Computed values

Task: estimate the DFT (r2SCAN) result for Ag3Cu5 (Cm).
Answer: electronic DOS in a window of about ±0.2 eV centered on the Fermi energy 0.265 states/eV per atom

Task: estimate the rMS-RPBEl result for NpNi2Si2 (I4/mmm).
Answer: highest spin moment of any atom 3.441 μ_B

Task: estimate the LAK result for Ti2Ta2Nb2C3 (C2/m) (-0.75% (001) biaxial strain).
Answer: electronic DOS in a window of about ±0.2 eV centered on the Fermi energy 0.376 states/eV per atom

Task: estimate the PET-MAD-S 1.6 (machine-learned potential) result for Hg3Zn3SeTe5 (P3m1).
Answer: bulk modulus K 44 GPa

In experiments on C4H9NO3 (P212121), the formation enthalpy is -776.3 kJ/mol, or -0.4733 eV/atom.
Q: What does r²SCAN+D3(BJ) give for C4H9NO3 (P212121)?
A: The E_f is -0.56 eV atom⁻¹.

Task: estimate the DFT (r2SCAN) result for B19 TiPt (Pmma) (+1.5% uniaxial strain along [010]).
Answer: maximum first-shell bond length around platinum 2.930 Å and average lateral strain -0.356 %

Task: estimate the HSE12 result for MgMnF6 (Fm-3m) (moments aligned ↑↑↓↓).
Answer: theoretical E_g 5.89 eV

Q: What does SevenNet-l3i5 (machine-learned potential) give for CaNi3Si2 (P6/mmm)?
A: The volume is 14.0 Å3/atom.

Q: What does DFT (PBEsol) give for IrNi4CuAl4 (Cm)?
A: The volume is 12.0 Å3/atom.

Q: What does HISS give for Sc6CSb (R-3)?
A: The volume is 21.5 Å3/atom.

Task: estimate the SevenNet-l3i5 (machine-learned potential) result for Mn2RuInN (P4/mmm).
Answer: E_f -0.12 eV atom⁻¹

Task: estimate the r²SCAN+rVV10 result for Sn3MgO4 (Amm2).
Answer: theoretical minimum direct band gap 2.500 eV